According to HSE12, NiCo₃Mo₂ in P6̄m2 has a density of states N(E) averaged over approximately E_F ± 0.2 eV of 0.541 states/eV per atom, a spin polarization near E_F of -32.09 % and a largest atomic spin magnetic moment of 2.322 μ_B. At the hybrid DFT (HSE06) level, hcp cadmium (P = 3 GPa) (remark: without LO-TO splitting) shows a highest optical phonon frequency at Γ of 98 cm⁻¹. At the DFT (r2SCAN) level, ordered PbSnS₀.₅Se₁.₅ in Pmm2 (-0.75% axial strain in the [010] direction) shows a cell volume per atom of 27.8 Å^3/atom. According to DFT (LDA), LaAu4ZnIn in I-4m2 has a density of states N(E) averaged over approximately E_F ± 0.2 eV of 0.360 states/eV per atom. According to DFT-PBEsol, RbCs₂I₃ in P3̄m1 has an E_form of -1.68 eV per atom. At the DD-r2SCANH+SOC level, InCsS₂ in C2/c (lattice fixed to that of CsGaS₂) shows a theoretical bandgap energy of 4.64 eV. At the hybrid DFT (HSE06) level, ZrCo5 in F-43m (remark: doubtful: the run may have ended in a false, metastable or unconverged electronic or spin state) shows a density of states N(E) averaged over approximately E_F ± 0.4 eV of 0.662 states/eV per atom and a spin polarization near E_F of -40.28 %. According to DFT-PBEsol, C15 Ni₂La has a density of states N(E) averaged over approximately E_F ± 0.2 eV of 0.588 states/eV per atom. According to DFT-PBEsol, α-V2O5 in Pmmn (+3% biaxial strain in the (100) plane) has an E_strain of 6.556 meV/atom and a mean in-plane normal stress in the tension-positive convention of 2.517 GPa. At the DFT (r2SCAN) level, AlCu₂W in P4mm shows an ab-plane electron-phonon resistivity at 300 K of 13.65 micro-ohm cm, a phonon contribution to the c-axis resistivity at 300 K of 20.53 micro-ohm cm, an electron-phonon coupling constant λ of 0.416 and a 300 K electron mean free path of 9.880 nm. At the DFT (LDA) level, γ''-Ni₃Nb shows a density of states N(E) averaged over approximately E_F ± 0.2 eV of 0.407 states/eV per atom and a Fermi-surface average of v_F of 4.140 10⁵ m/s. According to r2SCAN0, manganese(II) oxide in Cmc2₁ (-1% equibiaxial strain in (001)) has a theoretical bandgap energy of 3.05 eV. As measured, unstrained MnO (Fm-3m) has a band gap of 3.6 eV.